Simulation summary

Ag₂CoSc₃ (P4/mmm, #123) by TM (remark: doubtful: it includes the strain energy of another functional's geometry) -> E_f -0.25 eV/atom
YNaSn2S4 (P2/m) by r2SCAN (remark: doubtful) -> conduction-band effective mass 0.39 m0
ZnCoCa₂O₂S₂ (P3m1, #156) by PBEsol -> maximum spin magnetic moment on a single atom 2.123 μ_B
Y₄SeS₂ (R-3m, #166) by MACE-MPA-0 (machine-learned potential) (remark: without LO-TO splitting) -> highest phonon wavenumber at q = 0 (without LO–TO splitting) 267 cm⁻¹
Li₂BeF₄ (I-42m, #121) by SevenNet-0 (machine-learned potential) -> atomic volume 11.4 A^3/atom [measured: Li2BeF4 (R-3): volume 10.82 Å³/atom (diffraction)]
AuSrAs (P6₃/mmc, #194), in the SrAuP lattice by r2SCAN -> arithmetic mean of the Voigt and Reuss shear moduli 44.37 GPa, VRH-averaged elastic modulus E 114.1 GPa, second-order elastic constant C11 200.3 GPa, second-order elastic constant C12 98.25 GPa, second-order elastic constant C13 41.92 GPa, second-order elastic constant C33 103.3 GPa
BaZrN2 (R-3m) by SevenNet-0 (machine-learned potential) -> E_f -1.12 eV/atom
MnCoPd2Ni2 (P2/m) by r2SCAN -> atomic volume 12.7 A^3/atom
In₂Pd (I4/mcm, #140) by HSE06 -> computed Eg 0.00 eV
M-carbon (C) (C2/m, #12) by GFN1-xTB (tight binding) -> computed direct band gap 5.478 eV [measured: C (diamond, Fd-3m): smallest direct gap 7.12 eV (onset of direct absorption, natural diamond, optical absorption)]
CuNiBa₂As₂ (P-6m2, #187) by LDA -> E_f -0.72 eV/atom
AuCuCs₂I₆ (I4/mmm, #139) by PBEsol -> K0 14 GPa
MoTiN₂ (R-3m, #166) by MACE-MPA-0 (machine-learned potential) -> arithmetic mean of the Voigt and Reuss shear moduli 114.0 GPa, VRH-averaged elastic modulus E 300.9 GPa, second-order elastic constant C11 444.7 GPa, second-order elastic constant C12 195.0 GPa, second-order elastic constant C13 206.5 GPa, second-order elastic constant C33 398.1 GPa
Nb₃TaC₄ (P2₁/m, #11), under an applied pressure of 3 GPa by PBEsol -> atomic volume 10.9 A^3/atom
Ag₂TaHf₅ (P-4m2, #115), uniaxially strained by +2.4% along [001] by r2SCAN -> atomic volume 20.2 A^3/atom
Si₂CP₄ (Aea2, #41) by HSE06 -> computed direct band gap 1.242 eV